DFT results

spinel CdCr2O4 (Fd-3m); vdW-DF2; mean atomic volume: 12.3 A^3/atom [measured: volume 11.34 Å³/atom (diffraction)]